Computed values

B2BeSe4 (space group Pc, #7) by DFT (r2SCAN) => heat of formation -0.36 eV/atom
NbO2Rb (space group P63/mmc, #194) by r2SCAN+rVV10 => heat of formation -2.27 eV/atom
AgGeI3 (space group P6322, #182) by r2SCAN+rVV10 => heat of formation -0.24 eV/atom
PdPtSc2 (space group P4/mmm, #123) by DFT (r2SCAN) => heat of formation -1.11 eV/atom
Ga3NbO14Ra3Si2 (space group C2, #5) by DFT (r2SCAN) => heat of formation -2.81 eV/atom
LiBH4 (lithium borohydride) (space group Cc, #9) by DFT (r2SCAN) => heat of formation -0.35 eV/atom [observed: LiBH4 (Pnma): formation enthalpy -190 kJ/mol (at 298 K, by solution calorimetry)]
LiGaSiO4 (space group I-4) by hybrid DFT (HSE06) => heat of formation -2.46 eV/atom
NaSn (space group Cmcm, #63) by DFT (r2SCAN) => heat of formation -0.21 eV/atom [observed: NaSn (I41/acd): formation enthalpy -12 kcal/mol (298 K)]
Li4O3Zn (space group I-4m2, #119) by r2SCAN+rVV10 => heat of formation -1.89 eV/atom
MoSTe (space group P63mc, #186) by HSE06+D3 => heat of formation -0.61 eV/atom
B2TcTi2 (space group Immm, #71) by DFT (r2SCAN) => heat of formation -0.80 eV/atom
C4CoNaO4 (space group P-43m, #215) by DFT (r2SCAN) => heat of formation -0.82 eV/atom
BaThN2 (space group P63/mmc) by DFT (r2SCAN) => heat of formation -1.43 eV/atom
KOCN (potassium cyanate) (space group Amm2, #38) by DFT (r2SCAN) => heat of formation -1.02 eV/atom
LiAlO2 (space group P41212) by DFT (r2SCAN) => heat of formation -2.96 eV/atom [observed: formation enthalpy -3.08 eV/atom (298 K, Kubaschewski's thermochemical tables)]
Nb5W (space group P4/mmm, #123) by DFT (r2SCAN) => heat of formation -0.01 eV/atom